DFT (LDA) gives ordered Ti0.5Zr0.5SSe (P3m1) (remark: doubtful: it includes the strain energy of another functional's geometry) an energy of formation of -1.40 eV/atom.

DFT-PBE gives ordered Hf0.5Zr0.25Ti0.25O2 (P-42m) (-1.6% [100] uniaxial strain) a lattice constant c of 5.113 Å, a density of 7.945 g/cm³, a mean distance to the nearest neighbour of 1.993 Å, a shortest distance from Zr to its first shell of neighbours of 2.127 Å, a longest distance from Zr to its first shell of neighbours of 2.312 Å and a mean transverse strain of 0.463 %.

DFT-PBE predicts that vanadium chromium nitride (VCr2N3) (R32) (using the VW2N3 cell parameters) has a resistivity times mean free path, ρλ (mean over directions) of 18.44 10⁻¹⁶ Ω m², a resistivity times mean free path, ρλ (in the basal plane) of 18.98 10⁻¹⁶ Ω m² and a resistivity times mean free path, ρλ (along c) of 17.46 10⁻¹⁶ Ω m².

GFN1-xTB (tight binding) gives cobalt platinum nickel silicide (CoPtNi2Si4) (Pm) (-1% [001] uniaxial strain) (remark: doubtful: it relaxed to a cell whose proportions differ from the given one's by over 8%) a volume of 13.9 Å³/atom.

DFT-PBE predicts that PdPtSe2S2 (P2_1/c) (remark: doubtful: it relaxed to a cell whose proportions differ from the given one's by over 8%) has a volume of 23.7 Å³/atom.

WC gives InGaSb2 (Ima2) a volume of 32.1 Å³/atom.

When ScPO4 (I41/amd) is measured, the optical gap is 7.5 eV (powder, exciton peak in VUV luminescence excitation spectrum). PBE+D3(BJ)-ATM gives ScPO4 (scandium phosphate) (I-4) a calculated band gap of 5.36 eV.

DFT-PBEsol predicts that GaAl5N6 (R3) has a transverse speed of sound in a polycrystal of 5.584 km/s and an elastic Debye temperature of 840.3 K.

DFT-PBEsol gives ordered AlAs0.5Sb0.5 (R3m) (+1% [11-20] uniaxial strain) a volume of 26.2 Å³/atom.

DFT-PBE predicts that anti-Ruddlesden-Popper Ca4Sb2O (I4/mmm) has a mean electron mass of 0.21 m_e.

MACE-MPA-0 (machine-learned potential) gives Mg2CuO3 (Immm) (remark: without LO-TO splitting) a top optical phonon of 450 cm-1.

DFT (LDA) predicts that CuAuClI (Pmm2) has a calculated band gap of 0.00 eV.